First-principles data

compound & space group & case & functional & remark & result & experiment \\
\hline
Bi2InSbTe6 & - & neutral Bi vacancy (site 1 of 2) in a sheet, 20-atom cell & PBEsol+D3(BJ) & - & calculated maximum bandgap in the neighbourhood of the Fermi energy 0.414 eV; calculated E$_{gap}$ (HOMO-LUMO) 0.000 eV & - \\
NaH & I4/mmm & Sr atom occupying a Na lattice site, 1-in-16 doping, with +1% equibiaxial strain parallel to (001) & HSE06 hybrid DFT & - & calculated maximum bandgap in the neighbourhood of the Fermi energy 4.022 eV; calculated E$_{gap}$ (HOMO-LUMO) 0.000 eV & - \\
demicheleite-(Br) (BiSBr) & - & Pb atom occupying a Bi lattice site, 1 out of 8 & r2SCAN+rVV10 & - & calculated maximum bandgap in the neighbourhood of the Fermi energy 2.150 eV; calculated E$_{gap}$ (HOMO-LUMO) 0.000 eV & undoped BiSBr (Pnma): band gap 1.95 eV (experimental value quoted from Springer Materials) \\
ZrTi$_{3}$O$_{8}$ & Pm & - & LAK & - & calculated maximum bandgap in the neighbourhood of the Fermi energy 3.533 eV; calculated E$_{gap}$ (HOMO-LUMO) 3.533 eV & - \\
GeBi$_{4}$Te$_{7}$ & P-3m1 & - & r2SCAN meta-GGA & - & calculated maximum bandgap in the neighbourhood of the Fermi energy 0.628 eV; calculated E$_{gap}$ (HOMO-LUMO) 0.628 eV & band gap 0.22 eV (0 K, intrinsic conductivity against temperature) \\
GaAl$_{3}$N$_{4}$ & Pmc2$_{1}$ & Zn atom occupying an Al lattice site (site 1 of 3), 1 out of 12 & PBEsol0 & - & calculated maximum bandgap in the neighbourhood of the Fermi energy 3.535 eV; calculated E$_{gap}$ (HOMO-LUMO) 0.000 eV; total spin moment m$_{s}$ of the cell 1 Bohr magnetons; maximum local spin moment 0.288 Bohr magnetons & Al0.75Ga0.25N (alloy, wurtzite, P63mc): band gap 5.25 eV (film, 300 K, deep-UV photoluminescence) \\
InGaAl2O6 & Cm & Cd substituting for In, 25% Cd & HSEsol & - & calculated maximum bandgap in the neighbourhood of the Fermi energy 3.307 eV; calculated E$_{gap}$ (HOMO-LUMO) 0.375 eV; total spin moment m$_{s}$ of the cell 1 Bohr magnetons; maximum local spin moment 0.246 Bohr magnetons & - \\
Mo$_{2}$STe$_{3}$ & P3m1 & - & HSE06 hybrid DFT & - & calculated maximum bandgap in the neighbourhood of the Fermi energy 0.697 eV; calculated E$_{gap}$ (HOMO-LUMO) 0.697 eV & - \\
WMoS3Se & P3m1 & - & LAK & - & calculated maximum bandgap in the neighbourhood of the Fermi energy 0.942 eV; calculated E$_{gap}$ (HOMO-LUMO) 0.942 eV & - \\
GeSi2 & Imm2 & - & DFT-LDA & doubtful: the k-points may have missed a band edge, or a crossing of bands & calculated maximum bandgap in the neighbourhood of the Fermi energy 0.546 eV; calculated E$_{gap}$ (HOMO-LUMO) 0.546 eV & - \\
MnS & R-3m & Cd substituting for Mn, 1 in 14 & GGA-PBE & - & calculated maximum bandgap in the neighbourhood of the Fermi energy 0.772 eV; calculated E$_{gap}$ (HOMO-LUMO) 0.772 eV & - \\
beta-Si3N4 & P63/m & C substituting for N (site 1 of 2), 1 in 16 & PBE0 & doubtful & calculated maximum bandgap in the neighbourhood of the Fermi energy 2.572 eV & undoped Si3N4 (amorphous): band gap 5.0 eV (298 K) \\
InAlN$_{2}$ & P3m1 & S atom occupying a N lattice site (site 2 of 6), 1 out of 18 & optB88-vdW & - & calculated maximum bandgap in the neighbourhood of the Fermi energy 0.359 eV; calculated E$_{gap}$ (HOMO-LUMO) 0.000 eV & Al0.5In0.5N (alloy, wurtzite, P63mc): optical gap 2.56 eV (film, sputtered on sapphire, degenerate n-type 10^20-10^21 cm-3, Burstein-Moss shifted) \\
α-Ge$_{3}$N$_{4}$ & - & neutral Ge vacancy (site 2 of 2), 28-atom simulation cell & PBE+D3(BJ) & - & calculated maximum bandgap in the neighbourhood of the Fermi energy 1.409 eV; calculated E$_{gap}$ (HOMO-LUMO) 0.000 eV & - \\
NaTlO$_{2}$ & R-3m & In atom occupying a Tl lattice site, 1 out of 7 & HSE06@PBE & - & calculated maximum bandgap in the neighbourhood of the Fermi energy 1.927 eV; calculated E$_{gap}$ (HOMO-LUMO) 1.927 eV & - \\
SnSSe & P3m1 & neutral S vacancy (site 4 of 4), 36-atom simulation cell & PBE0@PBE & - & calculated maximum bandgap in the neighbourhood of the Fermi energy 1.737 eV; calculated E$_{gap}$ (HOMO-LUMO) 1.737 eV & SnSSe (alloy, P-3m1): band gap 1.59 eV (nanostructure, diffuse reflectance) \\